## HfNbCN (#123)
PBE results
density of states within about 0.4 eV of the Fermi level: 0.365 states/eV per atom

## hcp cobalt metal (#194)
WC results
density of states within about 0.4 eV of the Fermi level: 1.001 states/eV per atom
spin polarisation near the Fermi level: -42.13 %
largest spin moment on one atom: 1.605 μB
lab value: ordered moment 1.71 μB (powder, for Co)